In₃Ga₂P₄As (No. 160), (11-20) slab, 8.2-Å-thick slab by GGA-PBE -> ionization potential 5.21 eV
CoNi2Si6 (P-3m1), (10-10) surface, 9.8 Å film by vdW-DF -> calculated band gap 0.00 eV
Al₂InGaTe₂Se₂ (No. 5) by r2SCAN meta-GGA (remark: doubtful: it includes the strain energy of another functional's geometry) -> energy of mixing from In3GaTe2Se2 and Al3GaTe2Se2 in the C2 structure -77.61 meV/atom
ordered W₀.₅Mo₀.₅Ru₃ (No. 38), with -4.5% equibiaxial strain applied parallel to (11-20) by GGA-PBE -> lattice constant a 4.164 Å, lattice constant b 5.758 Å, lattice constant c 9.095 Å
RuNi₂Si₃ (No. 115) by DFT-LDA -> volume 13.0 Å³ per atom
W3Mo (Cmmm) by r2SCAN meta-GGA (remark: doubtful) -> mean Fermi velocity 7.896 10⁵ m/s
δ-TiN by r2SCAN meta-GGA -> volume 9.5 Å³ per atom [experimental value: volume 9.49 Å³/atom (diffraction)]
moissanite-6H (SiC), substitutional gallium on the silicon site (site 1 of 3), Ga doping level: 16.7% by r2SCAN meta-GGA (remark: doubtful) -> net spin moment of the cell 0.148 μB, largest spin moment on one atom 0.047 μB
BiSbS3 (R3m), sheet, 1 layer by DFT-LDA (remark: doubtful) -> ionization potential 6.18 eV
NiPdGe₂ (No. 31), (1 0 0) slab, 7.1-Å-thick slab by DFT-LDA -> density of states within about 0.2 eV of the Fermi level 0.442 states/eV per atom
ZrN (No. 194), neutral interstitial hydrogen atom, (0001)-oriented, in-plane biaxial strain of +0.8%, supercell size 36 atoms by GGA-PBEsol -> largest shift of a host atom 0.044 Å
WMoS2Se2 (P-6m2), neutral S interstitial, 24-atom cell, from the pure elements by optB88-vdW (remark: doubtful: it includes the strain energy of another functional's geometry) -> defect formation energy 3.65 eV
TiNiGeSi (No. 31), (1 0 0) slab, 3.9-Å-thick slab by BLYP -> work function 4.01 eV
BN (No. 187), atomically thin sheet, 4L by DFT-LDA (remark: doubtful) -> ionization potential 6.16 eV
ordered PtSi₀.₅Ge₀.₅ (No. 26) by rev-vdW-DF2 -> density of states within about 0.2 eV of the Fermi level 0.246 states/eV per atom
TiAu₄ (No. 87), (1 1 0) slab, 9.1-Å-thick slab by DFT-LDA -> mean distance to the nearest neighbour 2.733 Å, distance between the film's outermost nuclei 7.952 Å, shortest distance between two atoms 2.678 Å
TiSi, slab model of the (110) surface, slab thickness of about 7 Å by GGA-PBE -> density of states within about 0.2 eV of the Fermi level 0.933 states/eV per atom
SrCaSbI (No. 123) by GGA-PBEsol -> bulk modulus 32 GPa
AgTa₂Sb₃ (No. 115), substitutional magnesium on the silver site, on 1 of 4 sublattice sites by GGA-PBE (remark: doubtful: it includes the strain energy of another functional's geometry) -> substitution energy -0.43 eV
FeScO₃ (No. 155), neutral vacant scandium site, vs. pure elements, 40 atoms/cell by r2SCAN meta-GGA (remark: doubtful: it includes the strain energy of another functional's geometry) -> defect formation energy 10.27 eV
InNbP₂Br₂ (No. 6), atomically thin sheet, thickness 1 layer by HSE06@PBE -> calculated smallest direct gap 1.451 eV
monoclinic KO3Cl (P21/m) by GGA-PBEsol -> volume 17.2 Å³ per atom [experimental value: volume 17.05 Å³/atom (diffraction)]
AgAlSSe (No. 9), (0 1 0) slab, 8.3-Å-thick slab by HSE03 -> ionization potential 6.29 eV
cubic BaSnO₃ by AM05 -> calculated widest gap near the Fermi level 0.212 eV, calculated gap between filled and empty levels 0.212 eV [experimental value: band gap 3.1 eV (perovskite)]
FeNi₃B₄ (No. 38), (0 1 0) slab, 7.1-Å-thick slab by SevenNet-l3i5 (machine-learned potential) -> surface energy 2.18 J/m²
GaBN₂ (No. 156), (11-20) slab, 8.6-Å-thick slab by r²SCAN+rVV10 -> ionization potential 5.39 eV
YSc₃InN₅ (No. 107), (1 1 0) slab, 9.2-Å-thick slab by r2SCAN meta-GGA -> surface energy 1.09 J/m²
CoCuSi₄ (No. 166), neutral copper-on-silicon antisite defect (10-fold site), vs. pure elements, 24 atoms/cell by GGA-PBE -> defect formation energy 0.44 eV
ordered HfS₀.₅Se₁.₅ (No. 6), atomically thin sheet, 2L by DFT-LDA -> mean electron mass 0.33 electron masses
AlB2N3 (Cm) by rev-vdW-DF2 -> lattice constant a 4.639 Å, lattice constant b 7.941 Å, lattice constant c 3.192 Å
LuScSbBi (No. 160), neutral vacant bismuth site, 28-atom host supercell by GGA-PBE -> density of states within about 0.4 eV of the Fermi level 0.300 states/eV per atom
GaIn₃PAs₃ (No. 38), neutral vacant arsenic site (next to 2 Ga and 2 In), 32-atom host supercell by GGA-PBE -> calculated widest gap near the Fermi level 0.325 eV, calculated gap between filled and empty levels 0.000 eV